We ran GGA-PBE on LiMgAs (#216) (ε_[001] = +0.75%, uniaxial) and found that its cell volume per atom is 20 Å3/atom.

We ran PET-OMat-S (machine-learned potential) on copper antimony disulphide (#156) and found that its cell volume per atom is 22 Å3/atom. Experiment gives CuSbS2 (Pnma) a volume of 20.70 Å³/atom (diffraction).